According to DD-RSH-CAM, monoclinic C2H6O6 (P21/c) (at a pressure of 1.5 GPa) has a computed min. direct gap of 8.562 eV.

According to GW (G0W0 from r²SCAN), Na2SeS (P63mc) (-0.8% biaxial strain in the (10-10) plane) has a computed min. direct gap of 2.753 eV.

According to DFT-PBEsol, Ba2TiSnO6 (P4/mmm) (+1.5% uniaxial strain along [001], other dimensions held) has a computed min. direct gap of 2.052 eV.

At the DFT (r2SCAN) level, trigonal Zn8S5Se2Te (P3m1) shows a computed min. direct gap of 0.680 eV.

At the MS0 level, orthorhombic InGa4AlSb6 (Pmm2) shows a computed min. direct gap of 0.273 eV.

According to hybrid DFT (HSE06), tetragonal Ge9Sn (I-4) ((001) biaxial strain, ε = +1.6%) (remark: doubtful) has a computed min. direct gap of 0.206 eV. When Ge0.9Sn0.1 (alloy, Fd-3m) is measured, the smallest direct gap is 0.53 eV (film, 59 nm, 82 K, photovoltage spectroscopy).

According to PBE0@PBE, rhombohedral Li4NCl (R-3m) has a computed min. direct gap of 3.782 eV.

At the MS2 level, tetragonal CClAs (I4mm) (at a pressure of 1.5 GPa) shows a computed min. direct gap of 2.917 eV.